DFT results

In the lab, MnCN2 (R-3m) shows a band gap of 3.4 eV (powder, 295 K, N K-edge X-ray emission and absorption). According to r2SCAN+rVV10, MnCN2 [R-3m] has a computed E_g of 1.8 eV.
When La7Ni16 (I-42m) is measured, the volume is 17.06 Å³/atom (diffraction). At the DFT-r2SCAN level, La7Ni16 [I-42m, #121] shows a V/N of 17 Å^3/atom.
According to DFT-HSE06, Ag16Cd7MnSi8O32 [P1, #1] has a computed E_g of 1.2 eV.
In the lab, BaSi2 (Pnma) shows a volume of 29.03 Å³/atom (diffraction). According to DFT-r2SCAN, orthorhombic barium silicide [Pnma, #62] has a V/N of 29 Å^3/atom.
According to DFT-r2SCAN, the (111) surface plane of Ni7Pt [Fm-3m, #225] (remark: on the Ni side of (111), next to Ni) has a ΔE‡_diss from CH4(g) (r²SCAN) of 0.704 eV, a dissociative chemisorption energy of CH4 with fragments on neighbouring sites at the r²SCAN level of -0.13 eV and an E_TS for CH4 dissociation in r2SCAN of 0.70 eV.
According to DFT-HSE06, praseodymium orthotantalate (PrTaO4) [P21/c, #14] (remark: 4f levels left out) has a computed direct band gap of 5.34 eV.
According to r2SCAN+rVV10, AgSbTe [Pnma, #62] has a V/N of 33 Å^3/atom.
According to r2SCAN+rVV10, the (11-20) surface plane of CaZrNi2As2 [P63/mmc, #194] (NSP calculation) has a surface energy of 1.5 J m⁻².
According to DFT-HSE06, KScHBP2O9 [P-1, #2] has a computed direct band gap of 7.13 eV.
At the DFT-r2SCAN level, Zn3SeS2 [Imm2, #44] shows a computed E_g of 2.3 eV.
At the DFT-r2SCAN level, Sc2C [P-3m1] shows a net spin moment of 0.0 μ_B/atom.
At the r2SCAN, from the Fermi surface level, NiPdGe2 [Pmc21] shows an average plasma frequency ω_p of 4.86 eV.
At the DFT-r2SCAN level, the (211) surface plane of Ta2WGa2 [P4/mbm, #127] shows a work function φ of 4.5 eV.
According to RPBE, the (001) surface plane of Ta3In [P4/mmm, #123] has an E_ads(H) from RPBE of -0.44 eV, an OH adsorption energy (RPBE) of -1.28 eV and a RPBE adsorption energy of H relative to that of OH of 0.83 eV.
According to DFT-HSE06, Sr16Sc7GaW8O48 [P-1, #2] has a net spin moment of 0.0 μ_B/atom.
According to r2SCAN+rVV10, Cu6TaNbTe8 [P-4m2, #115] has a formation energy per atom of -0.3 eV atom⁻¹.